At the DFT (PBE) level, orthorhombic KBiCrO3 in Imm2 shows a density of states within about 0.2 eV of the Fermi energy of 0.261 states/eV per atom, a spin polarization around the Fermi energy of 41.23 % and a largest local magnetic moment (spin contribution) of 2.660 μ_B. At the SevenNet-l3i5 (machine-learned potential) level, Zr6FeTe2 in P-62m (+2.25% shear strain between [0001] and [11-20]) shows a strain energy Es of 1.484 meV per atom and a stress in shear of 0.987 GPa. At the DFT (PBE) level, monoclinic Ba2TeO5 in C2/c (remark: doubtful: it includes the strain energy of another functional's geometry) shows a formation energy of -1.89 eV per atom. According to r2SCAN+rVV10, MoW3S8 in Imm2 (-3% biaxial strain in the (010) plane, other dimensions held) has a calculated direct band gap of 1.555 eV. In experiments on Mo0.25W0.75S2 (alloy, P63/mmc), the band gap is 2.27 eV (1 layer, 300 K, scanning tunnelling spectroscopy). According to HSE06@PBE, rhombohedral SnCdTe2 in R3m ([1-100]–[11-20] shear strain: +4.5%) (remark: doubtful: the step to a band edge, which was taken from another method's bands, may not hold here) has a calculated energy gap of 0.42 eV. At the rev-vdW-DF2 level, Ge2SbAlSe5 in P3m1 shows a volume of 23.4 Å³ per atom. At the PBE+D3(BJ) level, As2Se3 in C2/m (-1% uniaxial strain along [001]) shows a volume of 22.8 Å³ per atom. In experiments on unstrained As2Se3 (C2/m), the volume is 23.13 Å³/atom (diffraction). At the HSE06@PBE level, Sr2AlSbO6 in Fm-3m shows a calculated energy gap of 4.13 eV.